Within LDA+SOC, PtRu (P-6m2, no. 187) is found to have an enthalpy of formation of 0.1 eV atom⁻¹. In2Al3N5 (I-4m2) (on the lattice of In2Ga3N5) was studied in PBEsol, where its lowest zone-centre optic mode frequency (negative when imaginary) equals 90.35 cm⁻¹. ZnHgSSe (P3m1, no. 156) was studied in r²SCAN, where its lowest zone-centre optic mode frequency (negative when imaginary) equals 30.61 cm⁻¹, its mean κ_lat (T = 300 K) equals 0.990 W/m-K, its basal-plane (⊥ c) lattice thermal conductivity at room temperature equals 1.183 W/m-K, its c-axis κ_lat at room temperature equals 0.604 W/m-K and its κ_l,avg (300 K, no isotope scattering) equals 0.999 W/m-K. Within PBEsol, Pd3Cu2Ge (Cmmm) is found to have a density of states N(E) averaged over approximately E_F ± 0.2 eV of 0.280 states/eV per atom, a Hill shear modulus of 59.28 GPa, a Hill-averaged Young's modulus of 160.4 GPa, a Poisson's ratio from the Hill-averaged bulk and shear moduli of 0.353, a v_L (polycrystal) of 4.942 km/s and an aggregate shear-wave velocity V_S of 2.355 km/s. Within HSE06, RhBaSbO6 (P312, no. 149) is found to have an enthalpy of formation of -1.5 eV atom⁻¹. Within rev-vdW-DF2, BiPtMgLi (F-43m, no. 216) is found to have an average volume per atom of 19 Å³ per atom. ordered In0.625Al0.375Sb (Cm, no. 8) was studied in PBEsol, where its average volume per atom equals 32 Å³ per atom. Within PET-MAD-S 1.6 (machine-learned potential), CuLiV4C2 (P-6m2, no. 187) is found to have a bulk modulus of 117 GPa. Pd3Mg2Sb (P-3m1, no. 164) (+2.4% (0001) biaxial strain) was studied in PBEsol, where its average volume per atom equals 17 Å³ per atom. Ta2PtPd (Cmmm) (+0.5% biaxial strain in the (001) plane) was studied in HSE06, where its lowest zone-centre optic mode frequency (negative when imaginary) equals 55.51 cm⁻¹. Within r²SCAN, CuYOTe (P4/nmm, no. 129) (remark: doubtful) is found to have a hole conductivity effective mass (directional harmonic mean) of 0.470 m_e. Within r²SCAN, AlGa4P4As (Imm2, no. 44) (+1.6% (010) biaxial strain) (remark: without LO-TO splitting) is found to have a highest phonon wavenumber at q = 0 (without LO–TO splitting) of 447 cm⁻¹. Pt6SnPb5 (R32) (-1.5% biaxial strain in the (0001) plane) was studied in r2SCAN+SOC, where its density of states N(E) averaged over approximately E_F ± 0.4 eV equals 0.431 states/eV per atom, its strain energy equals 6.459 meV per atom and its mean biaxial stress (tension positive) equals -3.165 GPa. HfY2N3 (I4/mmm, no. 139) was studied in HISS, where its calculated band gap equals 0.0 eV. Cu2LiKSe2 (C2/m, no. 12) was studied in r²SCAN, where its average volume per atom equals 20 Å³ per atom. Within HSE06+D3, VNO5 (P4/nmm, no. 129) (remark: doubtful: two programs disagree under rVV10) is found to have a cell length c of 4.336 Å. Sr2MnO2F2 (I4/mmm) was studied in PBEsol (remark: not the ground state), where its bulk modulus equals 99 GPa. CaYPt2 (P4/mmm) (-1.5% uniaxial strain along [001]) was studied in PET-OMat-S (machine-learned potential), where its average volume per atom equals 22 Å³ per atom. lime (calcium oxide) (+1.6% [110] uniaxial strain, lateral dimensions fixed) was studied in r²SCAN, where its lowest zone-centre optic mode frequency (negative when imaginary) equals 264.6 cm⁻¹, its mean electronic dielectric constant ε_∞ equals 3.516 and its directionally averaged long-wavelength refractive index equals 1.875. Measurements on unstrained CaO (Fm-3m) find an electronic permittivity of 3.4 (from n squared). Measurements on unstrained CaO (lime, cubic, Fm-3m) find a refractive index of 1.84 (at 589 nm). Within DD-RSH-CAM, TaCu3S3Te (R3m, no. 160) is found to have a calculated E_g^dir of 3.601 eV. Ag5Sr (F-43m, no. 216) (at p = 2 GPa) was studied in OFR2, where its average volume per atom equals 20 Å³ per atom. Experiment gives Ag5Sr (P6/mmm) at ambient pressure a volume of 21.47 Å³/atom (diffraction). AuCd-type PtMo (-2.4% (010) biaxial strain) was studied in AM05, where its average volume per atom equals 14 Å³ per atom. ordered Zr0.5Ti0.5Au4 (P4/m, no. 83) was studied in N12, where its enthalpy of formation equals -0.3 eV atom⁻¹. AgCs3Te (P6_3/m, no. 176) (-1.5% [0001] uniaxial strain, lateral dimensions fixed) was studied in r²SCAN, where its strain energy equals 1.022 meV per atom and its uniaxial stress (tension positive) equals -0.449 GPa.